Computed values

Measurements on MgGeO3 (Pbca) find an optical gap of 5.68 eV (polycrystal, 295 K, diffuse reflectance).
Q: What does HSE give for ilmenite-type magnesium metagermanate (space group R-3)?
A: The calculated min. direct gap is 6.150 eV.

Task: estimate the GGA-PBEsol result for ordered Mg₁.₅Zn₀.₅In (space group P4/mmm).
Answer: volume 20.8 Å^3/atom

Q: What does HSE give for magnesium cobalt platinum antimonide (Mg₄CoPt₃Sb₄) (space group P-43m)?
A: The volume is 20.0 Å^3/atom.

Q: What does HSE06+D3(BJ) give for black phosphorus (P) (+3% shear strain between [100] and [001])?
A: The DOS within ~0.2 eV of E_F is 0.017 states/eV per atom, the energy difference ΔE with respect to the unstrained lattice is 4.453 meV/atom and the shear stress σ_s is 2.700 GPa.

Q: What does HISS give for sodium barium strontium arsenide (Na₂BaSrAs₂) (space group P-4m2)?
A: The conduction-band effective mass is 0.21 m_0.

Q: What does r2SCAN+D3(BJ) give for Sr₂H₄SeS₃ (space group Cm)?
A: The d_min(S–first shell) is 1.341 Å and the longest center-to-vertex distance in the S coordination polyhedron is 1.342 Å.

When SrZrSi2O7 (P21/c) is measured, the volume is 13.28 Å³/atom (295 K, diffraction).
Task: estimate the r2SCAN+D3(BJ) result for SrZrSi2O7 (space group C2).
Answer: volume 12.8 Å^3/atom

Q: What does PET-OMat-S (machine-learned potential) give for intermetallic MnInCd (space group Pmmm)?
A: The bulk elastic modulus is 99 GPa.

Task: estimate the r²SCAN result for Na2CdZn3AlGaTe8 (space group P1).
Answer: aggregate shear-wave velocity V_S 1.641 km s⁻¹ and Debye temperature from elastic constants 172.4 K

Q: What does HISS+SOC give for AlSbO4 (space group P21)?
A: The calculated min. direct gap is 6.212 eV.

Measurements on AgInSe2 (I-42d) find a volume of 27.27 Å³/atom (diffraction).
Task: estimate the optPBE-vdW result for tetragonal silver indium selenide.
Answer: volume 29.4 Å^3/atom

Q: What does RPA@r2SCAN give for potassium aluminum sulfide (KAlS₂) (space group P-4m2)?
A: The E_form is -1.46 eV/atom.

Q: What does AM05 give for sodium lithium cerium sulfide (Na₂LiCe₃S₆) (space group C2/m) (remark: doubtful: it includes the strain energy of another functional's geometry)?
A: The mixing enthalpy with respect to R-3m NaCeS₂ and R-3m LiCeS₂ is 8.570 meV/atom.

Task: estimate the PBEsol+D3(BJ) result for ordered Mg₀.₇₅Zn₀.₂₅O (space group Pmmm) (+2.4% biaxial strain in the (001) plane, other dimensions held).
Answer: calculated VBM–CBM gap 2.72 eV

Q: What does GGA-PBEsol give for niobium boride (Nb₂B) (space group R3m)?
A: The DOS within ~0.2 eV of E_F is 0.769 states/eV per atom.

Q: What does AM05 give for Zr2ZnIn (space group Cmmm)?
A: The DOS within ~0.2 eV of E_F is 0.753 states/eV per atom and the mean magnitude of the group velocity on the Fermi surface is 3.366 10⁵ m/s.